Q: What does GGA-PBEsol give for a MnNi2Ge2(001) slab (space group Cmcm, #63) (film thickness 5.0 Å)?
A: The calculated band gap is 0.0 eV.

Task: estimate the PET-MAD-S 1.6 (machine-learned potential) result for a RbAgHfTe3(010) slab (space group P2_1/m, #11) (film thickness 6.3 Å).
Answer: surface energy 0.5 J/m2

Task: estimate the r²SCAN result for Ti2ZrCN2 (space group I4mm, #107).
Answer: density of states within about 0.2 eV of the Fermi level 0.327 states/eV per atom

Task: estimate the r²SCAN result for Nb4CrN5 (space group I4/mmm) (remark: not the ground state).
Answer: density of states within about 0.2 eV of the Fermi level 0.410 states/eV per atom, spin polarisation near the Fermi level 7.29 % and largest spin moment on one atom 2.441 μB

Task: estimate the GGA-PBEsol result for an isolated sheet of SnSb2S2Te2 (at an in-plane biaxial strain of -0.5%) (remark: doubtful).
Answer: ionization energy 4.5 eV

Task: estimate the rSCAN result for ZrCoBi (space group F-43m).
Answer: calculated band gap 1.1 eV

Q: What does LDA give for an AgCuZn3(11-20) slab (space group P3m1, #156) (film thickness 8.5 Å)?
A: The calculated band gap is 0.0 eV.

Task: estimate the HSE06@PBE result for substitutional N on the O site (next to 1 Al and 2 Ga) in GaAlO3 (space group Cm, #8) (1-in-18 replacement).
Answer: calculated widest gap near the Fermi level 3.432 eV, calculated gap between filled and empty levels 3.432 eV, net spin moment of the cell 1 μB and largest spin moment on one atom 0.291 μB
Experiment gives GaAlO3 (alloy, R-3c) a band gap of 6.45 eV (film, XPS energy-loss onset).

Q: What does B3LYP give for a sheet of WSeTe (space group R3m) (3 layers) (remark: doubtful)?
A: The ionization energy is 3.8 eV.

Task: estimate the GGA-PBEsol result for BeTiNi2 (space group P4/mmm, #123).
Answer: elastic constant C33 280.6 GPa and elastic constant C44 109.7 GPa

Q: What does WC give for an ordered NbAs0.5P0.5(100) slab (space group Imm2, #44) (film thickness 8.5 Å) (remark: doubtful: it includes the strain energy of another functional's geometry)?
A: The surface energy is 2.7 J/m2.

Q: What does r²SCAN give for Sc6YGaN8 (space group P-1)?
A: The hole mass (harmonic mean over directions) is 0.380 m_e and the energy of mixing from Sc3YN4 and Sc3GaN4 in the C2/m structure is 21.27 meV/atom.